Simulation summary

formula, symmetry, system, functional, remark, result, observed
Ca₆InGaO₂, "Fm3̄m, #225", -, HSE06, -, E_f -1.39 eV/atom, -
ZrPt₂Cu, "I4/mmm, #139", on the lattice of TiPt2Cu, PBEsol, -, "electronic DOS in a window of about ±0.2 eV centered on the Fermi energy 0.348 states/eV per atom; average Fermi velocity 6.022 10⁵ m/s; directionally averaged bare plasma frequency 5.178 eV; ab-plane unscreened plasma frequency 4.408 eV; ħω_p,c 6.448 eV; (ρλ)_avg over directions 12.32 10⁻¹⁶ Ω m²", -
ZnCN2, R-3m, -, PBEsol, doubtful, hole effective mass (harmonic mean over directions) 0.865 m_0, -
InTlAl3Sb5, Imm2, -, r2SCAN, -, hole effective mass (harmonic mean over directions) 0.101 m_0, -
Ba₄ZnCd, "Cmmm, #65", -, optB86b-vdW, -, electronic DOS in a window of about ±0.2 eV centered on the Fermi energy 1.085 states/eV per atom, -
HgPbS₂, "Cm, #8", -, HSE06, -, mean atomic volume 29.7 Å^3/atom, -
Cd₂HgZnSe₃S, "Pmm2, #25", "+2.4% biaxial strain in the (001) plane, other dimensions held", HSE06, -, lowest ω_opt(Γ) (< 0 if imaginary) 33.49 cm⁻¹, -
RuIn3, P42/mnm, -1.2% biaxial strain in the (110) plane, PBEsol, -, strain energy E_s 3.641 meV atom⁻¹; mean biaxial stress (tension positive) -2.241 GPa, -
PtAg₃, "Pm3̄m, #221", +3% uniaxial strain along [111], PBEsol, without LO-TO splitting, highest Γ-point phonon frequency 188 cm⁻¹, -
SrRh₂P₂, "I4/mmm, #139", -, PBEsol, -, electronic DOS in a window of about ±0.2 eV centered on the Fermi energy 0.584 states/eV per atom; G_H 43.44 GPa; Hill Young's modulus E_H 113.2 GPa; elastic constant C11 200.1 GPa; elastic constant C12 83.55 GPa; elastic constant C13 65.61 GPa, -
Ti₃TaO, "Pm3̄m, #221", -, r2SCAN, -, density 7.857 g/cm^3; average nearest-neighbour interatomic distance 2.252 Å; a 4.160 Å; average distance from the O site to its 6 nearest neighbors 2.080 Å, -
IrPdCuAl, F-43m, -, r2SCAN, without LO-TO splitting, highest Γ-point phonon frequency 296 cm⁻¹, -
MgCdSi₂S₆, "R3, #146", -, WC, doubtful: it includes the strain energy of another functional's geometry, E_f -0.73 eV/atom, -
anti-CdI2-type Ti₂O, -, "+2% uniaxial strain along [1-100], other dimensions held", HSE06, -, computed energy band gap 0.00 eV, -
anatase-type ZrO2, I41/amd, -, PBEsol, -, mean atomic volume 14.2 Å^3/atom, ZrO2 (P21/c): volume = 11.74 Å³/atom (diffraction)
WSi, "P2₁3, #198", -, HSE12s, without LO-TO splitting, highest Γ-point phonon frequency 454 cm⁻¹, -
CuCdGaSe₃, "Cm, #8", -, HSE06, -, computed energy band gap 0.86 eV, -
Ru₅Ni, "P6̄m2, #187", at 5 GPa, r2SCAN, without LO-TO splitting, highest Γ-point phonon frequency 279 cm⁻¹, -
trigonal Se, "P3₁21, #152", +0.75% uniaxial strain along [1-100], HSE06+D3, without LO-TO splitting, highest Γ-point phonon frequency 266 cm⁻¹, "unstrained Se (trigonal, P3121): highest zone-centre phonon = 237 cm⁻¹ (A1 mode, Raman scattering)"
NaTlIn2Cl4, P2/m, -, evGW0@r2SCAN, -, computed energy band gap 2.94 eV, -
Rb₂Li₂ThO₄, "C2/m, #12", +0.75% biaxial strain in the (010) plane, r2SCAN, -, mean atomic volume 16.3 Å^3/atom, -
CaGeO2S, P4mm, -, rMS-RPBEl, -, E_f -1.68 eV/atom, -
PdPtGe, "F4̄3m, #216", -, r2SCAN, -, E_f -0.45 eV/atom, -
ZrTe₂, "R3̄m, #166", -, r2SCAN+rVV10, -, mean atomic volume 32.1 Å^3/atom, -
TaNbAg, "P4/nmm, #129", -, HSE06, -, electronic DOS in a window of about ±0.2 eV centered on the Fermi energy 0.463 states/eV per atom, -
W2AlSb3, P-4m2, -, r2SCAN, -, "electronic DOS in a window of about ±0.2 eV centered on the Fermi energy 0.754 states/eV per atom; directionally averaged bare plasma frequency 2.988 eV; ab-plane unscreened plasma frequency 3.207 eV; ħω_p,c 2.493 eV; (ρλ)_avg over directions 18.48 10⁻¹⁶ Ω m²; product of resistivity and electron mean free path in the ab plane 15.08 10⁻¹⁶ Ω m²", -
WRu₂Ga, "Fm3̄m, #225", -, PET-OMAD-S (machine-learned potential), without LO-TO splitting, highest Γ-point phonon frequency 207 cm⁻¹, -
LaZrTaO₆, "P3̄1c, #163", -, MACE-MPA-0 (machine-learned potential), -, K_0 134 GPa, -
BaSc₂La, "P4/mmm, #123", -, LDA, doubtful, electronic DOS in a window of about ±0.2 eV centered on the Fermi energy 1.769 states/eV per atom; average Fermi velocity 2.192 10⁵ m/s, -
Sc₃Al₂N₅, "R3̄m, #166", +1% biaxial strain in the (0001) plane, HSE06, -, ε_zz (z normal to the (0001) plane) -0.348 %, -
NaAg₂Cl₃, "Immm, #71", -, LDA, doubtful, hole effective mass (harmonic mean over directions) 1.056 m_0, -
Na₂LiPb, "F4̄3m, #216", -, PBEsol, -, E_f -0.17 eV/atom, -